Computed values

SrMgTe2 [P4/mmm]; GGA-PBEsol (remark: without LO-TO splitting); highest zone-center phonon: 168 cm⁻¹
SnS2 (tin(IV) sulfide), 2D sheet, +3% biaxial strain in its plane; LDA (remark: without LO-TO splitting); highest zone-center phonon: 339 cm⁻¹
Ca2CuO2Br2, 2D sheet, +2.4% biaxial strain in its plane; PET-OMAD-S (machine-learned potential) (remark: without LO-TO splitting); highest zone-center phonon: 543 cm⁻¹
ordered AlAs0.5Sb0.5 [P3m1], -3% biaxial strain in the (0001) plane; GGA-PBEsol (remark: without LO-TO splitting); highest zone-center phonon: 382 cm⁻¹
ordered In0.5Ga0.5Sb [P3m1]; PET-MAD-S 1.6 (machine-learned potential) (remark: without LO-TO splitting); highest zone-center phonon: 205 cm⁻¹
Na6Cr2O8BrCl [P4mm]; PET-OMat-S (machine-learned potential) (remark: without LO-TO splitting); highest zone-center phonon: 891 cm⁻¹
VTaO4 [R-3m], on the lattice of LuTaO4; PET-OMat-S+D3(BJ) (machine-learned potential) (remark: without LO-TO splitting); highest zone-center phonon: 617 cm⁻¹
ScNbO4 (scandium orthoniobate) [P-4m2], on the lattice of YNbO4; MACE-MPA-0 (machine-learned potential) (remark: without LO-TO splitting); highest zone-center phonon: 557 cm⁻¹
Co2AlCu [P-6m2]; MACE-MPA-0 (machine-learned potential) (remark: without LO-TO splitting); highest zone-center phonon: 310 cm⁻¹
RbNiCl3 (rubidium nickel trichloride) [P63/mmc], -3% biaxial strain in the (0001) plane, other dimensions held; PET-OMat-S (machine-learned potential) (remark: without LO-TO splitting); highest zone-center phonon: 282 cm⁻¹
rhombohedral elemental antimony, -1% biaxial strain in the (0001) plane; SevenNet-0 (machine-learned potential) (remark: without LO-TO splitting); highest zone-center phonon: 140 cm⁻¹; vs measured: unstrained Sb (R-3m): highest zone-centre phonon 150.8 cm⁻¹ (single crystal, 290 K, femtosecond pump-probe reflectivity)
ordered W0.5Mo0.5O3 [P4/nmm], +1% biaxial strain in the (110) plane, other dimensions held; GGA-PBEsol (remark: without LO-TO splitting); highest zone-center phonon: 1026 cm⁻¹
ZrSnS2Se2, 2D sheet; PET-OMat-S (machine-learned potential) (remark: without LO-TO splitting); highest zone-center phonon: 311 cm⁻¹
GaSe (gallium(II) selenide), 2D sheet, +0.8% biaxial strain in its plane; GGA-PBEsol (remark: without LO-TO splitting); highest zone-center phonon: 309 cm⁻¹
InAlPAs [R3m], +1% biaxial strain in the (0001) plane; PET-OMat-S (machine-learned potential) (remark: without LO-TO splitting); highest zone-center phonon: 349 cm⁻¹
MgZnSSe [P3m1]; vdW-DF-cx (remark: without LO-TO splitting); highest zone-center phonon: 351 cm⁻¹
PbSnO2 [P4mm]; PBE+D3 (remark: without LO-TO splitting); highest zone-center phonon: 429 cm⁻¹
LuCu2Li [Fm-3m]; vdW-DF-cx (remark: without LO-TO splitting); highest zone-center phonon: 376 cm⁻¹
Ga5ScN6 [Cm]; GFN1-xTB (tight binding) (remark: without LO-TO splitting); highest zone-center phonon: 552 cm⁻¹
In3GaAsSb3 [Pmm2]; PET-OMat-S (machine-learned potential) (remark: without LO-TO splitting); highest zone-center phonon: 202 cm⁻¹
zinc-blende gallium(III) nitride [F-43m]; LAK (remark: without LO-TO splitting); highest zone-center phonon: 493 cm⁻¹; vs measured: highest zone-centre phonon 552 cm⁻¹
PtS (platinum monosulfide) [P42/mmc], +2% biaxial strain in the (001) plane, other dimensions held; GGA-PBEsol (remark: without LO-TO splitting); highest zone-center phonon: 452 cm⁻¹
InGa4AlP6 [R3], +1% biaxial strain in the (0001) plane; GGA-PBEsol (remark: without LO-TO splitting); highest zone-center phonon: 425 cm⁻¹
FeBr2, sheet; r²SCAN (remark: without LO-TO splitting); highest zone-center phonon: 233 cm⁻¹